Calculated properties

MnCo₅Al₄ (P4/mmm), neutral V_Al (site 1 of 2), 40-atom supercell
functional: vdW-DF2
average DOS within approximately ±0.4 eV of the Fermi level: 0.612 states/eV per atom
electron spin polarization in an energy window around EF: 25.79 %
M_tot per cell: 17.07 μB
largest local magnetic moment (spin contribution): 2.962 μB

MoMnAs (F4̄3m)
functional: DFT (r2SCAN)
theoretical E_gap: 0.00 eV

TiCo2Si (Fm-3m), (110) surface, 6.0 Å film
functional: vdW-DF2
vacuum work function: 4.63 eV

Zn₂Mo₃O₈ (P6₃mc), As_O (next to 2 Mo and 1 Zn), site fraction 1/16
functional: DFT (r2SCAN)
mean dopant–neighbour distance over the 3 closest atoms: 2.412 Å

VHf₃NbC₅, (010)-oriented slab, thickness ≈ 9 Å, indices referred to the ordered cell, W substituted for the outermost Nb
functional: DFT (PBEsol)
vacuum work function: 3.81 eV

ZrGeO₄ (zirconium orthogermanate) (P4/nbm)
functional: hybrid DFT (HSE06)
V/N: 10.2 Å^3/atom
measured: ZrGeO4 (I41/a): volume 10.41 Å³/atom (diffraction)

NaLiY2F8 (Cmcm), neutral F vacancy (next to 1 Li, 1 Na and 2 Y), 24-atom cell
functional: r2SCAN+D3(BJ)
M_tot per cell: 1 μB
largest local magnetic moment (spin contribution): 0.083 μB

MoPt4 (I4/m)
functional: DFT (r2SCAN)
a: 6.241 Å
c: 3.911 Å
density ρ: 19.11 g/cm3
average distance from each atom to its closest neighbor: 2.747 Å
average distance between Mo and its 12 nearest neighbours: 2.771 Å

(112̄0) LaAuAs surface (P3m1), 6.6 Å thick film
functional: HISS
theoretical E_gap: 0.00 eV

rutile titanium(IV) oxide (P4₂/mnm), Rh_Ti, site fraction 1/16
functional: HISS
theoretical E_LUMO − E_HOMO: 2.512 eV
M_tot per cell: 1 μB
largest local magnetic moment (spin contribution): 0.675 μB

TiNbCN (P4mm)
functional: DFT (r2SCAN)
average DOS within approximately ±0.4 eV of the Fermi level: 0.407 states/eV per atom

V₂AlFe₅ (C222)
functional: DFT (PBEsol)
remark: doubtful
V/N: 11.5 Å^3/atom